InZn₂AsN₄ (I4̄2m) by DFT (r2SCAN) → shear modulus μ 81 GPa, E 209 GPa
Be₂Ni₃CoMnSi (P4̄m2) by DFT (r2SCAN) → shear modulus μ 108 GPa, E 273 GPa
C11b NbSi2 (I4/mmm) by DFT (r2SCAN) → shear modulus μ 140 GPa, E 334 GPa; vs experiment: NbSi2 (P6222): shear modulus 153.2 GPa (single crystal, resonant ultrasound spectroscopy), Young's modulus 362.8 GPa
WFeMn₂O₆ (P1) by r2SCAN+U → shear modulus μ 48 GPa, E 129 GPa
SnCr₅ (P3̄m1) by DFT (PBEsol) → shear modulus μ 95 GPa, E 243 GPa
Mn4Cu3Sn (R-3m) by DFT (r2SCAN) → shear modulus μ 43 GPa, E 112 GPa
CuBO₃ (Pmma) by r2SCAN+U+rVV10 → shear modulus μ 55 GPa, E 138 GPa
MnTi₁₇O₃ (R3m) by DFT (r2SCAN) → shear modulus μ 68 GPa, E 174 GPa
Sb₂As (P3̄m1) by DFT (r2SCAN) → shear modulus μ 24 GPa, E 58 GPa
Cd₃Tl₂Te₄ (Pm), nonmagnetic calculation by r2SCAN+rVV10 → shear modulus μ 10.9 GPa, E 29.6 GPa
Bi₂Se₃ (Fd3̄m) by r2SCAN+D4 → shear modulus μ 3 GPa, E 8 GPa; vs experiment: Bi2Se3 (R-3m): Young's modulus 58.6 GPa (film, polycrystalline, (00l)-textured, nanoindentation)
SrCaScRuO6 (P21) by DFT (r2SCAN) → shear modulus μ 88 GPa, E 224 GPa
CuPtLi₂ (F4̄3m) by DFT (r2SCAN) → shear modulus μ 32.4 GPa, E 86.9 GPa
anticotunnite Cs₂Se by DFT (r2SCAN) → shear modulus μ 5 GPa, E 14 GPa
Cu3Mo2O10 (P21/c) by r2SCAN+U → shear modulus μ 25 GPa, E 62 GPa
Co₂Ca₃O₅Br₂ (Imm2) by r2SCAN+U+rVV10 → shear modulus μ 34 GPa, E 84 GPa
Sc2BiS (R-3m) by DFT (r2SCAN) → shear modulus μ 48 GPa, E 120 GPa
WCrF₆ (P2₁/m) by r2SCAN+U → shear modulus μ 26 GPa, E 63 GPa
AlNiCo₃Si₃ (R3) by DFT (r2SCAN) → shear modulus μ 123 GPa, E 311 GPa
LiNbO3-type ZnSnO3 (R3c) by DFT (r2SCAN) → shear modulus μ 84 GPa, E 221 GPa
BiIn (P6₃mc) by r2SCAN+rVV10 → shear modulus μ 16 GPa, E 43 GPa
CrSc₃C₄ (Immm) by DFT (r2SCAN) → shear modulus μ 135 GPa, E 321 GPa
Cu₅NiMn₂ (P4/mmm) by DFT (r2SCAN) → shear modulus μ 61 GPa, E 160 GPa
Al₃YO₆ (C2/c) by DFT (r2SCAN) → shear modulus μ 90 GPa, E 230 GPa